DFT results

At the PBE+U level, Mg2CrMnF10 (space group P21/c) shows a maximum local spin moment of 3.830 μB.
At the DFT (PBEsol) level, spinel MgGa2O4 (space group Fd-3m) (-1% biaxial strain in the (001) plane) (remark: without LO-TO splitting) shows an ω_max(Γ) of 686 cm⁻¹. Measurements on unstrained MgGa2O4 (alloy, Fd-3m) find a highest zone-centre phonon of 752.2 cm⁻¹ (Raman).
According to DFT (PBE), TaNb3C3 (space group R3m) has a density of states within about 0.2 eV of the Fermi energy of 0.350 states/eV per atom.
At the PBE+D3(BJ) level, WPtS4 (space group P2/m, #10) shows a unit cell dimension a of 5.205 Å, a b lattice parameter of 3.395 Å, a unit-cell edge length c of 6.216 Å, a D_calc of 7.671 g/cc, a mean nearest-neighbor separation of 2.402 Å and an interaxial angle β in the conventional cell of 91.71 deg.
According to PET-OMAD-S+D3(BJ) (machine-learned potential), ordered InSe0.5S0.5 (space group R3m, #160) (biaxially strained by +0.75% in the (0001) plane) has an atomic volume of 26.2 A^3/atom.
At the DFT (PBEsol) level, Ga3Al2As4Sb (space group R3m, #160) (biaxially strained by -1.6% in the (0001) plane) shows a unit cell dimension a of 4.013 Å, a unit-cell edge length c of 50.44 Å, a D_calc of 4.847 g/cc, a mean nearest-neighbor separation of 2.465 Å, a shortest Ga nearest-neighbour distance of 2.452 Å and a longest center-to-vertex distance in the Ga coordination polyhedron of 2.632 Å.
According to DFT (PBE), FeNbO4 (space group Cmmm, #65) (remark: doubtful) has an effective mass of electrons of 2.36 mₑ.
According to PBE+D3(BJ), B2NAs (space group Cmm2, #35) has a formation energy from the elements of 0.11 eV per atom.